Calculated properties

With hybrid DFT (HSE06), we obtain for tetragonal Mg4Fe2TiO8 [I4/mmm] a cell volume per atom of 10.2 A^3/atom.

With DFT (r2SCAN), we obtain for cubic MoSeI [F-43m] a mass density of 6.71 g/cm3, a decomposition energy ΔE_d (compound minus competing phases) of 20 meV atom⁻¹ and an E_coh of 3.72 eV atom⁻¹.

With r²SCAN+D4, we obtain for monoclinic NSe2Br3 [P2_1/m] an E_form of 0.16 eV atom⁻¹.

Calculations on monoclinic NaGaTi2O6 [Pm] (nonmagnetic calculation) with DFT (r2SCAN) yield a cell volume per atom of 12.8 A^3/atom.

Calculations on tetragonal HgCdTe2 [I-42d] with hybrid DFT (HSE06) yield a calculated bandgap energy of 0.75 eV.

With DFT (r2SCAN), we obtain for hexagonal GdPdZn [P-62m] a shear modulus μ of 28 GPa and a Young's modulus of 77 GPa.

Calculations on monoclinic Cu2Ni3O5 [C2/c] with DFT (r2SCAN) yield an E_form of -0.97 eV atom⁻¹.

With DFT (r2SCAN), we obtain for tetragonal Nb2Co2In [P4/mbm] a mass density of 8.99 g/cm3, an E_coh of 5.04 eV atom⁻¹ and a Fermi-level density of states of 0.40 per eV per atom.

Calculations on kotoite-type manganese orthoborate (double counting: following, kelvin: 600) with PBEsol+DMFT at 600 K, paramagnetic yield a paramagnetic DFT+DMFT gap of 4.7 eV, a largest long-time local moment (z component, paramagnetic DMFT) of 4.9 μ_B and a highest DMFT-calculated instantaneous local moment along the quantization axis of 4.88 μ_B.

With r²SCAN+U, we obtain for orthorhombic CoMnF8 [Imm2] (element: Li) a mean binding energy of lithium atoms occupying interstitial voids of 6.87 eV atom⁻¹, an average Li intercalation voltage of 6.87 V, a relative volume change on filling with lithium of 10.9 %, an inserted Li per f.u. of 1 and an energy of the Li-filled structure relative to competing phases of 35 meV atom⁻¹.

Calculations on tetragonal LN [I4/m] with hybrid DFT (HSE06) yield a calculated bandgap energy of 5.76 eV. Experiment gives LiNbO3 (R3c) an optical gap of 3.91 eV (UV absorption edge at an absorption coefficient of 20 cm-1).

Calculations on Rb4Ni3F12 [P2/m] with r²SCAN+U yield a calculated E_g^dir of 1.53 eV.